B2 nickel monoaluminide in Pm-3m, #221, 12 GPa by DFT (r2SCAN) -> density of states within about 0.2 eV of the Fermi level 0.374 states/eV per atom, mean Fermi velocity 7.876 10⁵ m/s, melting point 2573 K [lab value: NiAl (Pm-3m) at ambient pressure: melting point 1912 K]
Cu2In in Amm2, #38, using the Ag2In cell parameters by PBE+D3(BJ) -> density of states within about 0.2 eV of the Fermi level 0.381 states/eV per atom
NiBi in Fm-3m by DFT (PBE) -> density of states within about 0.2 eV of the Fermi level 0.642 states/eV per atom, mean Fermi velocity 8.541 10⁵ m/s
GeSc2Se2Te2 in R3m, #160 by PW91 -> density of states within about 0.2 eV of the Fermi level 0.838 states/eV per atom
KVSe2 in C2/c, #15 by DFT (PBEsol) -> density of states within about 0.2 eV of the Fermi level 0.650 states/eV per atom
Hf4C3N in Cmmm by DFT (PBE) -> density of states within about 0.2 eV of the Fermi level 0.162 states/eV per atom
L12 PdCu3 in Pm-3m, +1% biaxial strain in the (111) plane by WC -> density of states within about 0.2 eV of the Fermi level 0.373 states/eV per atom, mean Fermi velocity 6.317 10⁵ m/s, energy relative to the unstrained cell 1.616 meV/atom, mean in-plane stress, positive in tension 2.818 GPa
Sc3TiN4 in Pm-3m, #221, ε_biax = +1.5% in the (110) plane by DFT (r2SCAN) -> density of states within about 0.2 eV of the Fermi level 0.168 states/eV per atom
ordered W0.5Mo1.5N in Imm2, #44, ε_biax = -0.8% in the (100) plane by DFT (PBE) -> density of states within about 0.2 eV of the Fermi level 0.566 states/eV per atom, energy relative to the unstrained cell 3.210 meV/atom, mean in-plane stress, positive in tension -5.141 GPa
L12 Pd3Fe by SCAN -> density of states within about 0.2 eV of the Fermi level 0.589 states/eV per atom, mean Fermi velocity 3.768 10⁵ m/s, spin polarisation near the Fermi level -52.72 %, largest spin moment on one atom 3.504 μB [lab value: ordered moment 3 μB (Cu3Au (L1_2) type, ordered, for Fe, extrapolated to 0 K, neutron diffraction and magnetization)]
TiRuO4 in Cmmm by DFT (PBEsol) -> density of states within about 0.2 eV of the Fermi level 0.690 states/eV per atom
epsilon-niobium nitride in P63/mmc, #194, P63/mmc before relaxation by DFT (PBEsol) -> density of states within about 0.2 eV of the Fermi level 0.594 states/eV per atom